First-principles data

NbSn2S6 (space group C2/m, monoclinic) / r2SCAN+rVV10 / formation energy: -0.76 eV/atom
NbGaF6 (space group Fm-3m, cubic), (001) facet, 9.0 Å film / DFT-PBEsol / ionization potential: 7.47 eV
Rh2CuAl8 (space group C2/m, monoclinic) / OFR2 / density of states within about 0.4 eV of the Fermi level: 0.295 states/eV per atom
Rb2IrO2F4 (space group C2/m, monoclinic) / DFT-r2SCAN / magnetic moment: 0.11 μB/atom
MoGa5 (space group C2/c, monoclinic), Zn substitutional on Ga (10-fold site), 1 in 30 / DFT-r2SCAN / substitution energy: -0.19 eV
AgNCO (space group R-3) / DFT-HSE06 / theoretical widest gap near the Fermi level: 4.230 eV / theoretical gap between filled and empty levels: 4.230 eV
Fr2HgF2Cl2 (space group I4/mmm) / HISS / theoretical smallest direct gap: 5.458 eV / hole mass (harmonic mean over directions): 1.698 m_e
Ti5Mn4Fe (space group P4/mmm, tetragonal), (101) facet, 8.6 Å film / DFT-r2SCAN (remark: doubtful) / surface energy: 1.96 J/m2
Cr4GeSe8 (space group F-43m, cubic), neutral Se-site vacancy (3-fold site), 26-atom cell, from the pure elements / DFT-r2SCAN / formation energy: 1.99 eV
MoAl3Cu2 (space group Imm2, orthorhombic) / PET-OMat-S (machine-learned potential) / elastic Debye temperature: 421.0 K
zinc metavanadate (space group Amm2, orthorhombic), neutral Zn-on-vanadium antisite (7-fold site), 36-atom cell / DD-r2SCANH (remark: doubtful) / theoretical widest gap near the Fermi level: 1.935 eV [experiment: undoped ZnV2O6 (C2/m): band gap = 2.09 eV (powder, diffuse reflectance)]
MgCdZnTe3 (space group Imm2), (010) surface, 11.2 Å film / DFT-PBEsol / surface energy: 0.32 J/m2
In3NAsSb (space group Cm, monoclinic), (010) facet, 6.1 Å film / PET-OMat-S (machine-learned potential) / surface energy: 0.43 J/m2
In4NAs3 (space group P-4m2, tetragonal), neutral In-site vacancy (next to 4 As), 32-atom cell / r2SCAN+rVV10 (remark: doubtful) / net spin moment of the cell: 0.108 μB / largest spin moment on one atom: 0.013 μB
Ba4SbBr5 (space group C2/m, monoclinic), (010) facet, 4.9 Å film / DFT-HSE06 / electron affinity: 2.36 eV
NiCu3 (space group P4/mmm, tetragonal), (110) facet, 8.8 Å film / DFT-r2SCAN / density of states within about 0.2 eV of the Fermi level: 0.608 states/eV per atom
La3ScO6 (space group Amm2, orthorhombic), Cl substitutional on O (next to 2 Sc), 1 in 18 / DFT-HSE06 / theoretical widest gap near the Fermi level: 4.287 eV / theoretical gap between filled and empty levels: 0.682 eV / net spin moment of the cell: 1 μB / largest spin moment on one atom: 0.148 μB
CoIn6Bi2 (space group P-62m, hexagonal), (10-10) facet, 20.7 Å film / DFT-HSE06 / work function: 4.26 eV
LiHTe (space group Pmc21, orthorhombic), (110) facet, 3.7 Å film / r2SCAN+D4 / electron affinity: 1.81 eV
NaBGeO4 (space group I-4, tetragonal), (100) facet, 12.1 Å film / mBEEF (remark: doubtful: it includes the strain energy of another functional's geometry) / surface energy: 1.54 J/m2
Mg4Zr2Ag3AuGa4 (space group Pm) / DFT-r2SCAN / volume: 19.0 Å³/atom
YScFe2CGe2 (space group Cm), (010) surface, 5.8 Å film / DFT-PBEsol / mean distance to the nearest neighbour: 2.088 Å / distance between the film's outermost nuclei: 4.105 Å / shortest distance between two atoms: 1.718 Å
SnGe4Si (space group Cm, monoclinic), (010) facet, 8.2 Å film, hydrogen-capped / HSE12s / theoretical smallest direct gap: 1.747 eV
BaSn2O3 (space group C2/c, monoclinic) / DFT-r2SCAN / theoretical smallest direct gap: 1.873 eV
NbCr2Se6 (space group C2/m, monoclinic), neutral Cr-site vacancy, 27-atom cell, from the pure elements / rVV10 / formation energy: 2.75 eV
Ba2Au6Ge3 (space group P31m, trigonal), neutral Au self-interstitial, 33-atom cell, from the pure elements / TM (remark: doubtful: it includes the strain energy of another functional's geometry) / formation energy: -0.79 eV
Sc4PdGa3 (space group Pmm2, orthorhombic) / DFT-PBEsol / density of states within about 0.4 eV of the Fermi level: 0.787 states/eV per atom
BaAg2GaGe (space group P4/nmm, tetragonal), (100) facet, 4.5 Å film / HSEsol / work function: 3.07 eV
Ca3Cu2Zn2Sb4 (space group P-3m1), neutral Zn-on-Sb antisite (4-fold site), 44-atom cell, from the pure elements / DFT (LDA) (remark: doubtful: it includes the strain energy of another functional's geometry) / formation energy: 1.66 eV
GeSiC3 (space group Cm, monoclinic), Sn substitutional on C (site 6 of 6), 1 in 18 / DFT-r2SCAN / density of states within about 0.4 eV of the Fermi level: 0.097 states/eV per atom
InHS (space group P-1) / DD-r2SCANH / theoretical widest gap near the Fermi level: 2.970 eV / theoretical gap between filled and empty levels: 2.970 eV
high-temperature hexagonal barium aluminum oxide, Sc substitutional on Al, 1 in 12 / DFT-PBEsol / substitution energy: -0.19 eV